## (11-20) rhombohedral GaInO<sub>4</sub>Zn surface (space group R3m), 6.6 Å film
PBEsol results
EA: 4.74 eV

## trigonal GaInSe<sub>2</sub> (space group P3m1), isolated sheet, 4 layers
r2SCAN+D3(BJ) results
EA: 4.64 eV

## (010) monoclinic HfO<sub>4</sub>Zr surface (space group P2<sub>1</sub>/m), 7.1 Å film
PBEsol results
EA: 2.37 eV

## (010) monoclinic Bi<sub>4</sub>S<sub>3</sub>Te<sub>3</sub> surface (space group Cm), 6.3 Å film
PBEsol results
remark: doubtful: the cell's symmetry or starting geometry may have kept it from a lower structure
EA: 4.32 eV

## (100) β-Ga<sub>2</sub>O<sub>3</sub> surface (space group C2/m), 17.9 Å film
PBE+D3 results
EA: 4.77 eV
experiment: electron affinity 4 eV (single crystal, (100) face, photoemission spectroscopy)

## PtS2 (space group P-3m1), sheet, 1 layer
r²SCAN results
EA: 4.64 eV

## Cd3Zn3TeS2Se3 (space group P31m), (10-10) surface, 6.3 Å film
PBE results
EA: 3.82 eV

## rock-salt ScN (space group Fm-3m), (110) surface, 9.6 Å film
PBE results
EA: 2.92 eV

## (010) orthorhombic AlInP<sub>2</sub> surface (space group Pmc2<sub>1</sub>), 13.8 Å film
PBEsol results
EA: 4.00 eV

## (0001) trigonal Bi<sub>2</sub>CaMg<sub>2</sub> surface (space group P-3m1), 15.2 Å film
PBE0@PBE results
EA: 2.60 eV

## (100) orthorhombic KRbS<sub>3</sub> surface (space group Cmc2<sub>1</sub>), 11.0 Å film
HSE06@PBE results
EA: 2.81 eV

## PbS, (001)-cut slab, about 12 Å thick
rVV10 results
EA: 3.27 eV

## BiSb<sub>3</sub>Se<sub>2</sub>Te<sub>4</sub>, neutral vacant Se site (next to 1 Bi and 5 Sb) in a sheet, 20-atom cell
revPBE results
EA: 4.07 eV

## Zn5SeTe4 (space group R3m), (11-20) surface, 8.5 Å film
WC results
EA: 3.40 eV

## SrTe, (110)-cut slab, about 9 Å thick, with Ba for the outermost Sr
PBEsol results
EA: 2.46 eV

## β-GaSe, isolated sheet, 2 layers
optB86b-vdW results
EA: 4.19 eV
experiment: GaSe (phase not stated): electron affinity 3.35 eV

## (11-20) rhombohedral C<sub>3</sub>Si surface (space group R3m), 8.5 Å film
r²SCAN results
EA: 4.97 eV

## In3AlP4 (space group P3m1), (11-20) surface, 10.2 Å film
RPBE results
EA: 3.54 eV

## Lu2S3 (space group R-3c), (0001) surface, 12.0 Å film
r²SCAN results
EA: 4.82 eV

## (110) GaSb surface, 13.2 Å film
PBE results
EA: 4.08 eV
experiment: electron affinity 4.06 eV (single crystal, (110) face, photoelectric threshold minus gap)

## (11-20) rhombohedral InLiO<sub>2</sub> surface (space group R-3m), 4.8 Å film
r²SCAN results
EA: 3.69 eV

## chalcopyrite AgInS2 (space group I-42d), (110) surface, 8.4 Å film
HSE06@PBE results
EA: 4.41 eV

## 2H-MoTe2 (space group P63/mmc), sheet, 2 layers
rev-vdW-DF2 results
EA: 4.08 eV
experiment: MoTe2 (P63/mmc): electron affinity 4.14 eV (film, 5.6 nm, UPS valence edge combined with the Tauc gap)

## Ga<sub>8</sub>S<sub>3</sub>Se<sub>5</sub>, isolated sheet
PBEsol results
remark: doubtful
EA: 3.83 eV